First-principles data

rhombohedral ordered GaAs0.25P0.25Sb0.5 (space group R-3m), 2 + 2 superlattice by PBEsol → volume 20.3 Å³/atom
trigonal ordered RbIn0.5Ga0.5AsH (space group P3m1), 1 + 1 superlattice by PET-OMAD-S (machine-learned potential) → shear modulus (Hill average) 17.81 GPa, Young's modulus (Hill average) 44.45 GPa, highest zone-centre vibration of the computed cell 1584 cm⁻¹, Poisson's ratio (Hill average) 0.248, longitudinal speed of sound in a polycrystal 3.491 km/s, transverse speed of sound in a polycrystal 2.022 km/s
rhombohedral ZrTl3Cd3 (space group R-3m), 1 + 1 superlattice by r²SCAN-L (remark: doubtful: it includes the strain energy of another functional's geometry) → energy of formation 0.03 eV/atom
cubic Zr6PtPd (space group Pm-3) by LDA → density of states within about 0.4 eV of the Fermi level 1.151 states/eV per atom
hexagonal chromium(III) phosphide (CrP) (space group P63/mmc) by r²SCAN+rVV10 → density of states within about 0.4 eV of the Fermi level 0.535 states/eV per atom
hexagonal Fe2Co2PtNi (space group P6mm), 1 + 1 superlattice by EAM (force field) → shear modulus (Hill average) 44.21 GPa, Young's modulus (Hill average) 123.3 GPa, highest zone-centre vibration of the computed cell 331.1 cm⁻¹, Poisson's ratio (Hill average) 0.395, longitudinal speed of sound in a polycrystal 4.655 km/s, transverse speed of sound in a polycrystal 1.941 km/s
tetragonal CoSiGe (space group P4/nbm), 2 + 2 superlattice by SevenNet-l3i5 (machine-learned potential) → shear modulus (Hill average) 50.00 GPa, Young's modulus (Hill average) 134.3 GPa, Poisson's ratio (Hill average) 0.343, longitudinal speed of sound in a polycrystal 5.623 km/s, transverse speed of sound in a polycrystal 2.749 km/s, elastic Debye temperature 387.5 K
NaCl-type zinc telluride by PBEsol → energy of formation -0.16 eV/atom; vs experimental value: ZnTe (F-43m): formation enthalpy = -28.5 kcal/mol (298 K)
Lu3AlO (space group Pm-3m) by r²SCAN → energy of formation -1.41 eV/atom
B2 RhAl (space group Pm-3m) by PBEsol+DMFT → theoretical band gap 0.00 eV
tetragonal ordered Hf0.5Zr0.5AgSn2 (space group P4mm) by TPSS → density of states within about 0.4 eV of the Fermi level 0.429 states/eV per atom
tetragonal Y3PSb2 (space group I4/mmm) by PET-OMAD-S (machine-learned potential) → bulk modulus 69 GPa
Mg2Au4AlGa (space group P-3m1), 1 + 1 superlattice by rSCAN → theoretical band gap 0.00 eV
trigonal YBiO3 (space group P-3m1), 2 + 2 superlattice by r²SCAN → volume 14.5 Å³/atom
InGaV2O8 (space group P-1), 2 + 2 superlattice by PBEsol → volume 10.4 Å³/atom
orthorhombic Ru6Al5Ge (space group Cmmm) by v2-sregTM → theoretical band gap 0.00 eV
orthorhombic Th2CuAgAsPO2 (space group Pmm2), 1 + 1 superlattice by SevenNet-l3i5 (machine-learned potential) → highest zone-centre vibration of the computed cell 394.1 cm⁻¹
ScGaN2 (space group Pmc21) by PBEsol → energy of formation -1.14 eV/atom
orthorhombic VWNi8 (space group Pmmm), 1 + 1 superlattice by MACE-MPA-0 (machine-learned potential) → bulk modulus 209 GPa
A-type lanthanum sesquioxide by PBEsol (remark: doubtful) → mean electron mass 1.35 m_e
monoclinic HfZrN (space group P2/m) by r²SCAN+SOC → density of states within about 0.4 eV of the Fermi level 0.629 states/eV per atom
orthorhombic ordered K0.5Rb0.5BrF (space group Cmme), 2 + 2 superlattice by PET-MAD-S 1.6+D3(BJ) (machine-learned potential) → shear modulus (Hill average) 9.38 GPa, Young's modulus (Hill average) 25.04 GPa, Poisson's ratio (Hill average) 0.335, longitudinal speed of sound in a polycrystal 3.238 km/s, transverse speed of sound in a polycrystal 1.615 km/s, elastic Debye temperature 185.0 K
tetragonal TiIr (space group P4/mmm) by TPSS → volume 14.9 Å³/atom; vs experimental value: volume = 15.21 Å³/atom (diffraction)
monoclinic IrCo4 (space group C2/m) by PBEsol+DMFT → largest lasting moment of a d shell in the paramagnet 0.631 μB, largest instantaneous moment of a d shell 1.589 μB, mass enhancement of the quasiparticles 1.889
tetragonal HfPdRuCu (space group P4/mmm), 2 + 2 superlattice by r²SCAN → volume 14.9 Å³/atom
ordered AgBr0.5I0.5, freestanding sheet by r²SCAN+D3(BJ) (remark: doubtful) → electron affinity 4.23 eV
SbRh3 (space group Pm-3m) by SevenNet-0 (machine-learned potential) → energy of formation -0.27 eV/atom
tetragonal FeCo2Pt2Pd3 (space group I4mm), 1 + 1 superlattice by LDA → net moment 1.01 μB/atom
tetragonal RhAl4 (space group I4/m) by MACE-MPA-0 (machine-learned potential) → bulk modulus 129 GPa
hexagonal Ti2CuAl3 (space group P-6m2) by LDA (remark: doubtful: it includes the strain energy of another functional's geometry) → energy of formation -0.35 eV/atom
monoclinic ordered PdPbSe0.5S0.5 (space group Pc), 2 + 2 superlattice by r²SCAN → energy of formation -0.42 eV/atom
orthorhombic ScRuGa (space group Imma) by HISS → theoretical band gap 0.00 eV